{"formula": "Cd₂HgZnTeSe₂S", "sg": "Pm, monoclinic", "xc": "DD-r2SCANH", "calculated electronic band gap [eV]": 1.13}
{"formula": "gahnite (ZnAl₂O₄)", "case": "uniaxial strain ∥ [111]: -1.5%", "xc": "r2SCAN", "calculated electronic band gap [eV]": 4.73}
{"formula": "LaCoAgSi2", "sg": "F222", "xc": "mBEEF", "calculated electronic band gap [eV]": 0.00}
{"formula": "LiVS₃", "sg": "P1, triclinic", "xc": "M11", "calculated electronic band gap [eV]": 6.60}
{"formula": "Cd₂SnS₄", "sg": "I4̄2m, tetragonal", "xc": "r2SCAN", "hole eff. mass (directional harmonic avg.) [m0]": 0.901, "highest phonon frequency at q = 0 for the cell used in the calculation [cm-1]": 349.3}
{"formula": "RbTcF₆", "sg": "Fm3̄m, cubic", "xc": "PET-OMat-S (machine-learned potential)", "lowest optical-branch frequency at the BZ center (negative for an imaginary mode) [cm-1]": 47.07}
{"formula": "TaNb₃As₄P₄", "sg": "P1, triclinic", "xc": "PET-MAD-S 1.6 (machine-learned potential)", "polycrystalline shear wave velocity [km/s]": 3.324, "ΘD (elastic) [K]": 425.1}
{"formula": "BaCo2F6", "sg": "P-31m", "xc": "MS-B86bl", "largest atomic spin magnetic moment [Bohr magnetons]": 2.759}
{"formula": "wurtz-stannite MgCu₂SiS₄", "case": "biaxially strained by +1.5% in the (001) plane", "xc": "r2SCAN", "remark": "without LO-TO splitting", "highest phonon wavenumber at q = 0 (without LO–TO splitting) [cm-1]": 507}
{"formula": "InAsS4", "sg": "I-4", "xc": "LDA", "calculated lowest direct bandgap [eV]": 1.894}
{"formula": "Ra2SrCaBr8", "sg": "C2/m", "xc": "r2SCAN+D4", "remark": "doubtful", "hole eff. mass (directional harmonic avg.) [m0]": 1.142}
{"formula": "MoSi", "sg": "P2₁3, cubic", "case": "lattice parameters set to VSi values", "xc": "r2SCAN", "remark": "without LO-TO splitting", "highest phonon wavenumber at q = 0 (without LO–TO splitting) [cm-1]": 501}
{"formula": "Pt₂AuAl", "sg": "P4/mmm, tetragonal", "xc": "optB88-vdW", "average volume per atom [Å³ per atom]": 15.8}
{"formula": "NaRb₂TeF", "sg": "P4/mmm, tetragonal", "xc": "HSE06", "calculated lowest direct bandgap [eV]": 2.137}
{"formula": "zinc-blende BeSe", "sg": "F-43m", "case": "+1% biaxial strain in the (001) plane", "xc": "LDA", "one-third of the trace of the high-frequency dielectric tensor": 6.103, "mean long-wavelength refractive index": 2.470, "ne − no": -0.016, "measured": "unstrained BeSe (F-43m): electronic permittivity = 6.1"}
{"formula": "SrCuGa", "sg": "P4/nmm, tetragonal", "xc": "r2SCAN", "heat of formation [eV/atom]": -0.30}